Simulation summary

With HSE06, we obtain for (As4S5)(S8)3 (P1) a computed min. direct gap of 3.13 eV.

Calculations on Li2LaGdNb20O32 (P1) with HSE06 yield a computed min. direct gap of 1.16 eV.

Calculations on PtMoO4 (C2/c) with HSE06 yield a computed min. direct gap of 2.86 eV.

With HSE06, we obtain for TlCaPb2SnV3O12 (P-1) a computed min. direct gap of 3.87 eV, a ρ_calc of 5.43 g/cc and an energy relative to competing phases of 23 meV atom⁻¹.

Experiment gives Lu3Ga5O12 (Ia-3d) an optical gap of 5.53 eV (295 K, absorption onset). With HSE06, we obtain for Lu3Ga5O12 garnet a computed min. direct gap of 5.21 eV.

Calculations on Rb2GdThO3N (Pm) with HSE06 yield a computed min. direct gap of 3.07 eV and a computed band gap in the presence of spin-orbit coupling of 2.84 eV.

Calculations on grossular (Ca3Al2Si3O12) with HSE06 yield a computed min. direct gap of 7.08 eV.

Calculations on BaTiTeO6 (Pnma) with HSE06 yield a computed min. direct gap of 3.55 eV and a computed band gap in the presence of spin-orbit coupling of 3.46 eV.